DFT results

PBE gives a neutral Ru-on-Nb antisite in TiNbRu4Al2 (space group R-3m) (32-atom cell) a mean outward relaxation of the nearest neighbours around the defect of -0.027 angstrom and a maximum atomic displacement in the host lattice of 0.028 angstrom.

HSE06@PBE gives a two-dimensional (2D) nanosheet of Sn₃ZrS₈ (space group P2/m, #10) (1 layer) a CBM depth below vacuum of 5.45 eV.

AM05 gives MoTiHf₂Si₈ (space group P2, #3) a volume per atom of 14.5 Å³ per atom.

PBEsol predicts that a S substitutional on N (site 1 of 6) in Al₂GaN₃ (space group Cm, #8) (1 in 18) has a computed largest Eg near the Fermi energy of 2.719 eV and a computed ε(lowest unoccupied) − ε(highest occupied) of 0.000 eV. In the lab, Al2GaN3 (alloy, P63mc) shows a band gap of 4.87 eV (film, optical transmittance and reflectance).

r²SCAN predicts that a neutral Ni vacancy (next to 3 Cd, 2 Ni and 6 Ti) in TiNiCd (space group P-62m) (27-atom cell) has a mean density of states in a window of roughly ±0.4 eV centred on EF of 0.924 states/eV per atom.

r²SCAN predicts that a Bi substitutional on Sn (site 3 of 4) in Sn₄S₃Se₅ (space group P1, #1) (1 in 8) (remark: doubtful: it includes the strain energy of another functional's geometry) has a substitutional energy of 1.19 eV.

LDA gives a neutral Te-on-S antisite (next to 2 Bi and 4 Sc) in a sheet of ScBiSSeTe (20-atom cell) (remark: doubtful) a CBM depth below vacuum of 5.15 eV.

PBE predicts that Pb₂SeS (space group P4/mmm, #123) has a ρ_calc of 7.606 g/cm3, a mean NN distance of 3.061 angstrom, an avg. distance from S to its 6 NNs of 3.061 angstrom and an avg. distance from Se to its 6 NNs of 3.061 angstrom.

PBE predicts that Tl₂Au(101) surface (space group I4/mcm, #140) (6.8 Å film) (remark: doubtful) has a mean density of states in a window of roughly ±0.2 eV centred on EF of 0.482 states/eV per atom.

MACE-MPA-0 (machine-learned potential) predicts that a neutral Ge vacancy (site 1 of 2) in Ge2PbC3 (space group P3m1) (24-atom cell, from the pure elements) (remark: doubtful: it relaxed to a cell whose proportions differ from the given one's by over 8%) has a formation energy E_f of 0.36 eV.

r²SCAN gives LiBSe₂(11-20) surface (space group P3m1, #156) (8.8 Å film) a CBM depth below vacuum of 3.06 eV.

PBE gives a neutral vacancy on the Se sublattice in a sheet of gallium(II) selenide (36-atom cell) a CBM depth below vacuum of 4.65 eV.

vdW-DF2 predicts that WGeSi(100) surface (space group Cmmm, #65) (4.7 Å film) has a mean density of states in a window of roughly ±0.2 eV centred on EF of 0.696 states/eV per atom.

GFN1-xTB (tight binding) predicts that Be₄TeSe₃ (space group P-43m, #215) has a volume per atom of 18.2 Å³ per atom.

r²SCAN gives a neutral vacancy on the Si sublattice (site 1 of 6) in SnGeSi₃ (space group R3m, #160) (30-atom cell) a mean density of states in a window of roughly ±0.4 eV centred on EF of 0.166 states/eV per atom.

LDA predicts that a two-dimensional (2D) nanosheet of SnTaSe₄ (space group P2/m, #10) (2 layers) has a work function Φ of 5.62 eV.

rSCAN gives Al substituting for Si in beta-cristobalite SiO2 (space group I-42d) (under +1% of biaxial strain in the (001) plane, 1 in 8) a computed largest Eg near the Fermi energy of 6.034 eV and a computed ε(lowest unoccupied) − ε(highest occupied) of 0.000 eV. When undoped SiO2 (quartz, P3121) is measured, the band gap is 9.0 eV (approximate).

LDA predicts that a (110)-oriented film of SnTiS₄ (about 8 Å thick (on the ordered crystal's own axes), with Te for the outermost S) has a CBM depth below vacuum of 5.66 eV.

PBEsol predicts that chalcopyrite magnesium silicon nitride(110) surface (8.2 Å film) has a CBM depth below vacuum of 2.82 eV.

r²SCAN gives the (100) surface of D023 ZrAl3 (space group I4/mmm) (6.0 Å film) (remark: doubtful: it includes the strain energy of another functional's geometry) a specific surface energy of 1.83 J/m^2.

SCAN predicts that a Ge substitutional on Al in a sheet of aluminum nitride (1 in 16) (remark: doubtful: the k-mesh, or the interpolation on it, may be too coarse) has a work function Φ of 2.37 eV.

PBE predicts that an Au substitutional on Pt in NiAs-type PtSb (1 in 16) has an a-axis length of 4.233 angstrom, a length of lattice vector c of 5.564 angstrom, an average distance from the dopant site to its 8 nearest neighbors of 2.856 angstrom and a lattice volume change on a per-atom basis of 0.782 %.

PBEsol gives MnP-type palladium monosilicide(001) surface (9.1 Å film) a mean density of states in a window of roughly ±0.2 eV centred on EF of 0.451 states/eV per atom.

SevenNet-l3i5 (machine-learned potential) gives NiCoAsSb (space group P3m1, #156) a lowest optical phonon frequency at Γ (imaginary shown as negative) of 91.09 cm^-1.